ScHf3N (space group Cmcm); GGA-PBE; formation energy: -0.77 eV/atom
monoclinic TiSiO4 (space group C2/m, #12), (100) face, 13.3 Å slab; GGA-PBEsol; electron affinity: 4.32 eV
monoclinic NiAl5 (space group P2/m, #10); GGA-PBEsol; formation energy: -0.15 eV/atom
galena (PbS) (space group Fm-3m), (001) surface, 8.8 Å film; HSE06@PBE; electron affinity: 3.28 eV [measured: PbS (Fm-3m): electron affinity = 4.6 eV (300 K)]
BN (space group Fmm2), sheet, 2 layers; HSE06@PBE; theoretical band gap: 5.45 eV [measured: BN (hexagonal, trilayer, P63/mmc): band gap = 6.2 eV (few layers, doped, 3 layers, 4.7 K, scanning tunnelling spectroscopy)]
zinc-blende SiGe (space group F-43m); DFT-LDA; bulk modulus: 81 GPa
MnP-type PtGe (space group Pnma); PET-OMat-S (machine-learned potential); volume: 16.8 Å³/atom [measured: volume = 16.08 Å³/atom (diffraction)]
rhombohedral Li2BiSbO6 (space group R3, #146); GGA-PBE; static dielectric constant: 13.0
Pt4SSe7, V substituting for Pt (site 1 of 3) in a sheet, 1 in 8; GGA-PBE; theoretical widest gap near the Fermi level: 0.562 eV; theoretical gap between filled and empty levels: 0.562 eV
cubic Ga4As3P (space group P-43m, #215); MACE-MPA-0 (machine-learned potential); transverse speed of sound in a polycrystal: 2.816 km/s; elastic Debye temperature: 328.6 K
tetragonal CsLiTeO4 (space group I-4, #82), (100) face, 6.0 Å slab; GGA-PBE; surface energy: 0.19 J/m2
monoclinic MgZn2Cd2O5 (space group Cm, #8); r²SCAN (remark: doubtful: it includes the strain energy of another functional's geometry); energy of mixing from MgZn4O5 and MgCd4O5 in the Cm structure: 9.834 meV/atom
rhombohedral CsSbF6 (space group R-3, #148), (11-20) face, 11.3 Å slab; DFT-LDA; electron affinity: 4.68 eV
Ta4BC (space group I422); TPSS; density of states within about 0.4 eV of the Fermi level: 0.430 states/eV per atom
Mo2S2SeTe (space group P3m1), neutral Te interstitial, 24-atom cell, from the pure elements; rev-vdW-DF2 (remark: doubtful: the cells may differ in a second way, such as a distortion that only some of them made, so their differences needn't come from the stated change); formation energy: 3.31 eV
orthorhombic Ga4AlPAs4 (space group Imm2, #44), (100) face, 8.0 Å slab; HSE06@PBE; ionization potential: 5.50 eV
rhombohedral MgCdSn2O6 (space group R3, #146); r²SCAN; theoretical widest gap near the Fermi level: 2.180 eV; theoretical gap between filled and empty levels: 2.180 eV
tetragonal Na3PSe4 (space group P-42_1c, #114), Sb_P center, 1/4 substitution; SevenNet-0 (machine-learned potential); substitution energy: 0.05 eV
monoclinic BeCd4Zn3Te8 (space group Pm, #6), Zn_Cd× center (site 2 of 4), 32-atom host supercell; DFT-LDA; mean outward shift of the defect site's first shell of neighbours: -0.132 Å; largest shift of a host atom: 0.155 Å
Mo3Se2S4, two-dimensional structure; GGA-PBE (remark: doubtful: the cell and its end members may not have kept one structure); energy of mixing from MoSe2 and MoS2 as such sheets: -2.124 meV/atom
rhombohedral GeSe (space group R3m, #160), two-dimensional structure, 1-layer; rev-vdW-DF2; cleavage energy: 0.48 J/m2
tetragonal Mg2Ag (space group I4/mmm, #139), Sn_Mg center, 1/18 substitution; PET-MAD-S 1.6 (machine-learned potential); substitution energy: 0.10 eV
hexagonal InGa2N3 (space group P6_3mc, #186), Mn_Ga center (site 1 of 2), 1/12 substitution; PET-OMat-S (machine-learned potential); substitution energy: 1.46 eV
Ti5C2N3 (space group Immm), (010) surface, 4.3 Å film; GGA-PBE; density of states within about 0.2 eV of the Fermi level: 0.416 states/eV per atom